Simulation summary

* AlPS4 in I-4, -2% biaxial strain in the (001) plane: r2SCAN meta-GGA lattice parameter a 5.478 Å, cell length c 8.905 Å, volumetric mass density 2.314 g/cc, average nearest-neighbor distance 2.084 Å, distance from phosphorus to the closest atom in its first coordination shell 2.047 Å, distance from P to its farthest first-shell neighbor 2.047 Å
* FrYSe2 in R-3m, +1.6% uniaxial strain along [11-20]: HSE06 hybrid DFT lattice parameter a 4.264 Å, cell length c 25.37 Å, volumetric mass density 5.802 g/cc, average nearest-neighbor distance 3.086 Å, distance from francium to the closest atom in its first coordination shell 3.659 Å, distance from Fr to its farthest first-shell neighbor 3.663 Å
* L12 Pt₃V, +2% uniaxial strain along [111]: r2SCAN meta-GGA lattice parameter a 3.912 Å, volumetric mass density 17.66 g/cc, average nearest-neighbor distance 2.743 Å, distance from platinum to the closest atom in its first coordination shell 2.743 Å, distance from Pt to its farthest first-shell neighbor 2.789 Å, average lateral strain -0.487 %; vs measured: unstrained Pt3V (Pm-3m): a = 3.879 Å (diffraction)
* NaTaN2 in R-3m, at 2.5 GPa: r2SCAN meta-GGA lattice parameter a 3.113 Å, cell length c 16.71 Å, volumetric mass density 8.241 g/cc, average nearest-neighbor distance 2.194 Å, distance from tantalum to the closest atom in its first coordination shell 2.103 Å, distance from Ta to its farthest first-shell neighbor 2.103 Å; vs measured: NaTaN2 (R-3m) at ambient pressure: a = 3.13, c = 17.013 Å (293 K, powder X-ray diffraction)